First-principles data

hexagonal close-packed rhenium; r2SCAN+D4; volume per atom: 14.6 Å^3/atom [measured: volume = 14.71 Å³/atom (diffraction)]
GdRu2 [P63/mmc]; GGA-PBE; lattice parameter a: 5.273 Å; c-axis length: 9.012 Å [measured: a = 5.276, c = 8.904 Å (MgZn2 type (C14))]
ErCl$_{3}$ (erbium chloride) [C2/m]; rev-vdW-DF2; volume per atom: 29.3 Å^3/atom
tetragonal barium tungstate; r2SCAN+D3; calculated band gap: 5.25 eV
monoclinic Sn$_{5}$Cu$_{6}$; MS2; volume per atom: 17.7 Å^3/atom [measured: volume = 17.78 Å³/atom (diffraction)]
ZnSb$_{2}$O$_{6}$ (zinc antimonate) [P4$_{2}$/mnm]; HSE06 hybrid DFT; calculated band gap: 2.85 eV [measured: optical gap = 3.38 eV (the weak onset of a forbidden direct transition, at an unstated temperature, from a Tauc plot, on a single crystal)]
blue bronze Mo$_{10}$K$_{3}$O$_{30}$; rev-vdW-DF2; lattice parameter a: 18.365 Å; lattice parameter b: 7.563 Å; c-axis length: 9.961 Å; unit cell parameter beta: 118.11 °
tetragonal Heusler SnFeRh$_{2}$; OFR2; net magnetization: 0.99 μ_B/atom [measured: saturation moment per atom = 0.925 μB (tetragonally distorted Heusler, 4.2 K)]
2H-tungsten diselenide; GGA-PBEsol; volume per atom: 20.4 Å^3/atom [measured: volume = 20.15 Å³/atom (diffraction)]
B31 rhodium germanide; r2SCANh; ΔH$_{f}$: -0.65 eV/atom [measured: formation enthalpy = -113.8 kJ/mol, or -0.5897 eV/atom (direct synthesis calorimetry)]
cubic La2O3 [Ia-3]; LAK; ΔH$_{f}$: -3.70 eV/atom [measured: La2O3 (hexagonal, P-3m1): formation enthalpy = -1794.2 kJ/mol]
cesium tin(IV) iodide double perovskite; r2SCAN+D4 (remark: the highest polar mode's); long-wavelength transverse optical (TO) phonon frequency: 160 cm-1